First-principles data

PBE+D3(BJ) run on NbPI (space group P-6m2) finished: volume per atom = 22 Å³/atom
PET-MAD-S 1.6 (machine-learned potential) run on Rb2SiF6 (space group Fm-3m) finished: volume per atom = 16 Å³/atom
GFN1-xTB (tight binding) run on ordered Sn0.875Si0.125 (space group P3m1) finished: volume per atom = 33 Å³/atom
PET-OMat-S (machine-learned potential) run on YLuO3 (space group P3m1), +0.5% [11-20] uniaxial strain finished: volume per atom = 13 Å³/atom
SevenNet-0+D3(BJ) (machine-learned potential) run on Si3CO8 (space group C2) finished: volume per atom = 12 Å³/atom
PET-OMAD-S+D3(BJ) (machine-learned potential) run on SiGe5N8 (space group Pm), -3% biaxial strain in the (010) plane finished: volume per atom = 11 Å³/atom
PBEsol run on CaPt5 (space group P6/mmm) finished: volume per atom = 18 Å³/atom
MACE-MPA-0+D3(BJ) (machine-learned potential) run on TaScO4 (space group I-4m2) finished: volume per atom = 13 Å³/atom
rev-vdW-DF2 run on SnHfS3Se (space group P3m1) finished: volume per atom = 23 Å³/atom
PBEsol run on corundum-type In2O3 (space group R-3c), +1.5% uniaxial strain along [0001] finished: volume per atom = 13 Å³/atom; vs measured: unstrained In2O3 (R-3c): volume 12.61 Å³/atom (diffraction)
PBEsol run on GaIn2PAs2 (space group Immm), under 4 GPa finished: volume per atom = 20 Å³/atom
PET-OMat-S (machine-learned potential) run on MnV2Si (space group Fm-3m) finished: volume per atom = 13 Å³/atom
PBE+D3(BJ) run on ZnGeS3 (space group R3m) finished: volume per atom = 19 Å³/atom
CHGNet 0.3.0+D3(BJ) (machine-learned potential) run on KLaSn2O6 (space group P4/mmm), +1% uniaxial strain along [001] finished: volume per atom = 14 Å³/atom
PET-OMAD-S (machine-learned potential) run on Cd5MgSe3Te3 (space group P3m1), -1% [0001] uniaxial strain finished: volume per atom = 31 Å³/atom
PBE run on BiAs (space group R3m) finished: volume per atom = 29 Å³/atom